Simulation summary

Q: What does r²SCAN give for the point defect Sn_Ga (next to 4 N) in AlGa2N2P (space group P3m1) (substituted fraction x = 1/8)?
A: The ΔE_sub is 2.35 eV.

Task: estimate the PBEsol result for the (10-10) surface of Y2GaTe (space group R-3m) (9.3 Å film).
Answer: average DOS within approximately ±0.2 eV of the Fermi level 0.813 states/eV per atom

Task: estimate the PBEsol result for AgCoMo6 (space group Pm-3).
Answer: cell parameter a 4.913 angstrom

Q: What does LDA give for the (0 1 0) facet of WTi (space group Cmme) (slab thickness = 9.1 Å) (remark: doubtful: it includes the strain energy of another functional's geometry)?
A: The surface energy γ is 2.68 J m-2.

Task: estimate the r²SCAN result for the (001) surface of CoNi5 (space group P2/m) (6.0 Å film).
Answer: E_vac − EF 4.84 eV

Task: estimate the r²SCAN result for NiThSi (space group I41md).
Answer: cell parameter a 4.085 angstrom, c-axis lattice parameter 13.95 angstrom, density ρ 9.095 g/cm3, avg. NN distance rNN 2.562 angstrom and separation of the closest pair of atoms 2.329 angstrom
Experiment gives it a = 4.07, c = 14.09 Å (polycrystal).

Task: estimate the HSEsol result for the (11-20) facet of V2CGe MAX phase (slab thickness = 5.9 Å).
Answer: average DOS within approximately ±0.2 eV of the Fermi level 0.434 states/eV per atom

Task: estimate the r²SCAN0 result for ilmenite-type calcium stannate.
Answer: calculated maximum gap around the Fermi energy 6.158 eV and calculated energy of the lowest unoccupied state relative to the highest occupied state 6.158 eV
Experimentally, CaSnO3 (R-3) has a band gap of 4.4 eV (powder, optical absorption).